With r²SCAN+rVV10, we obtain for CsRhAs (cesium rhodium arsenide) in P4/nmm a formation energy per atom of -0.61 eV/atom.
Calculations on K2SrZrF8 in I4/mmm with DD-r²SCANH with spin-orbit coupling yield a theoretical electronic band gap of 11.51 eV.
Calculations on the La-Dy-Al-Sn compound La10Dy2Al3Sn in Pmm2 with r2SCAN yield a formation energy per atom of -0.32 eV/atom.
With a learned potential, quasi-harmonic to first order, on a structure that the potential relaxed and DFT didn't, we obtain for the Ca-Zn-Ga compound Ca3Zn6Ga5 in Immm a MLIP-predicted CLTE at room temperature, averaged over the three axes of 21.6 10⁻⁶/K, an average Grüneisen parameter at room temperature from a machine-learning potential of 1.73, a thermal pressure coefficient at room temperature from a machine-learning potential of 3.65 MPa/K, a lattice thermal expansion coefficient (1/a)(da/dT) at room temperature with an ML potential of 20.7 10⁻⁶/K, a b-axis CTE at room temperature (ML potential) of 20.5 10⁻⁶/K and an α_c (300 K, MLIP) of 23.5 10⁻⁶/K.
With r²SCAN+rVV10, we obtain for Rb2KPtH3 (rubidium potassium platinum hydride) in P4/mmm a volume of 22.9 Å³/atom.
With HSE06, we obtain for TlLaSe3 (thallium lanthanum selenide) in Pmmn a theoretical electronic band gap of 1.30 eV.
Calculations on AcAlGe2 in P-3m1 with phonons alone in PBEsol, at 300 K yield an electron λ_mfp(300 K) of 5.1 nm.
With r2SCAN, we obtain for Rb2CuTaS4 in Fddd a volumetric mass density of 3.95 g/cc and a cohesive energy of 4.43 eV/atom.
With r²SCAN+rVV10, we obtain for Na2MgZnP2 (sodium magnesium zinc phosphide) in Ibam a volume of 19.7 Å³/atom.
Calculations on the Li-Cu-Cd compound Li6Cu8Cd15 in R-3m (wavelength: 633, thickness: 10) with r2SCAN yield a lowest of the three principal plasma energies of 7.05 eV, a plasma frequency anisotropy ω_p,mid/ω_p,max along the principal axes of 1, a R at 633 nm of 86 %, a −ε_1/ε_2 at 633 nm of 3.13, a CIE L* of 86 and a CIELAB a* of 9.
With r²SCAN+rVV10, we obtain for La3Te4 (lanthanum telluride) in I-43d (remark: metallic, and in good metals electrons carry most of the heat) a Debye velocity v_D of 2.14 km s⁻¹, a maximum speed of sound in any direction of 3.78 km s⁻¹, a minimum acoustic velocity v_min over all propagation directions of 1.80 km s⁻¹, a characteristic acoustic impedance of the polycrystalline material of 24.9 MRayl and a Cahill's glass limit of the phonon thermal conductivity at room temperature of 0.40 W/m-K.
Calculations on Lu2(BO3)F3 in R32 with r2SCAN yield a static dielectric constant κ of 9.7.
With HSE06, we obtain for CaSrNH in R3m a theoretical minimum vertical gap between the valence and conduction bands of 2.83 eV.
With r2SCAN, we obtain for ZnSi2O5 in Cccm a formation energy per atom of -2.65 eV/atom.
With r²SCAN+rVV10, we obtain for K3OI in Pm-3m a lowest optic-mode frequency ω_opt,min of 77 1/cm, a highest phonon frequency at Γ with the non-analytical term correction of 314 1/cm and a K vibrational wavenumber (in phase with its own images) of 121 1/cm.
With HSE06+D3, we obtain for RbMg2InCl6 in P63/mmc a volume of 24.9 Å³/atom.
Calculations on the Ca-Pd-In compound Ca2Pd2In in C2/c with r2SCAN yield a volumetric mass density of 5.91 g/cc, a signed distance to the hull of all other phases (positive above) of -34 meV atom⁻¹, a cohesive energy of 3.72 eV/atom and a total density of states (TDOS) at E_F of 0.28 per eV per atom.
Calculations on rhombohedral PbCsF3 with a switching path (energies and Berry phases in r²SCAN) yield a theoretical polarization switching field of 23.9 MV/cm.
With r2SCAN, we obtain for PdAu in R-3m a volume of 16.2 Å³/atom.
With GW (G₀W₀@r²SCAN), we obtain for BeY2N2S in R-3m a theoretical electronic band gap of 4.02 eV.
Calculations on ottemannite Sn2S3 with HSE06+D3 yield a volume of 22.3 Å³/atom. When it is measured, the volume is 23.34 Å³/atom (diffraction).
With r²SCAN+rVV10, from the Fermi surface, we obtain for LiSr2GeN2 in P21/m an average unscreened plasma frequency of 2.65 eV.
With r2SCAN, we obtain for ZnCaPF in P4/nmm an electronic dielectric permittivity ε_el (r2SCAN meta-GGA) of 6.57.
With Boltzmann equation in PET-MAD, on a structure that the potential relaxed and DFT didn't, we obtain for NaRhO2 (sodium rhodium oxide) in R-3m (temperature: 300) a ratio of coherences' conductivity κ_C to total lattice thermal conductivity at room temperature (Boltzmann equation, machine-learned force field) of 0.0 %, a relative contribution of four-phonon processes to the scattering of heat-carrying modes at room temperature, from the Boltzmann transport equation with a machine-learned potential of 10 % and a phonon mean free path at 50% cumulative lattice thermal conductivity at room temperature (BTE, machine-learning potential) of 68.6 nm.
With HSE06, we obtain for KGeBrF2 in P21/m a theoretical minimum vertical gap between the valence and conduction bands of 4.62 eV.
Calculations on NaCrTe2 (sodium chromium telluride) in P-3m1 with r2SCAN yield a m_e* of 0.91 mₑ.
Calculations on PbNa2PoSe4 in Cmmm with r²SCAN+rVV10 yield a volume of 25.9 Å³/atom.
With HSE06+D3, we obtain for C4H8O2N4 in P-1 a theoretical electronic band gap of 3.02 eV.
Calculations on Rb2W4O13 in P6 with HSE06 yield a theoretical minimum vertical gap between the valence and conduction bands of 4.05 eV and a theoretical band gap in the presence of spin-orbit coupling of 3.50 eV.
With r2SCAN, we obtain for ordered Hf0.5Zr0.5O2 in P2_1 (remark: without LO-TO splitting) an ω_max(Γ) of 733 1/cm.
With PBEsol with the coupling to phonons, we obtain for ScZr3N4 (scandium zirconium nitride) in Pm-3m an electronic heat capacity coefficient γ_el of 8.16 mJ/(mol K²).
Calculations on HfCsIO6 in Imma with r2SCAN yield a volume of 15.9 Å³/atom.